EAM (force field) run on Ni₂PtCo in I4̄m2, tetragonal finished: V/N = 11.6 Å³/atom
PBEsol run on SrO in Pm-3m finished: V/N = 14.6 Å³/atom [lab value: SrO (Fm-3m): volume 14.99 Å³/atom (diffraction)]
r²SCAN+D3(BJ) run on Bi₂Sb₂STe₅ in R3m, rhombohedral finished: V/N = 32.1 Å³/atom
PBEsol run on Cd₄ZnS₃Se₂ in R3m, rhombohedral finished: V/N = 25.0 Å³/atom
r²SCAN run on BaBiN3 in Pm-3m finished: V/N = 16.8 Å³/atom
PET-OMat-S (machine-learned potential) run on Cu₃Co₃Fe₂ in P4̄m2, tetragonal, -2% uniaxial strain along [110] finished: V/N = 11.3 Å³/atom
PBEsol run on Ta₂AlLuN₄O₂ in Fmm2, orthorhombic finished: V/N = 12.1 Å³/atom
PBEsol run on CuGeF4 in C2/c, at 3 GPa finished: V/N = 12.2 Å³/atom
r²SCAN+D3(BJ) run on beta-tellurium dioxide, +0.8% uniaxial strain along [001] finished: V/N = 15.2 Å³/atom [lab value: unstrained TeO2 (Pbca): volume 15.36 Å³/atom (diffraction)]
PET-OMat-S (machine-learned potential) run on InCuAg₂S₄ in I4̄2m, tetragonal finished: V/N = 22.5 Å³/atom
PBEsol run on IrCo8 in I4/mmm finished: V/N = 10.8 Å³/atom
r²SCAN run on AgPd₃Sc₂ in P4mm, tetragonal finished: V/N = 17.3 Å³/atom
MACE-MPA-0 (machine-learned potential) run on SnNiLa₂O₆ in P4/mmm, tetragonal, at 3 GPa finished: V/N = 12.8 Å³/atom
PBEsol+D3 run on POI₃ in Pmn2₁, orthorhombic, +1.5% uniaxial strain along [001] (remark: doubtful: it relaxed to a cell whose proportions differ from the given one's by over 8%) finished: V/N = 31.9 Å³/atom
GAM run on SC16 gallium arsenide in Pa3̄, cubic, +1.6% biaxial strain in the (001) plane finished: V/N = 23.9 Å³/atom [lab value: unstrained GaAs (F-43m): volume 22.59 Å³/atom (diffraction)]
PET-OMat-S (machine-learned potential) run on CoAg₄ in Ibam, orthorhombic, +0.75% uniaxial strain along [100] finished: V/N = 16.9 Å³/atom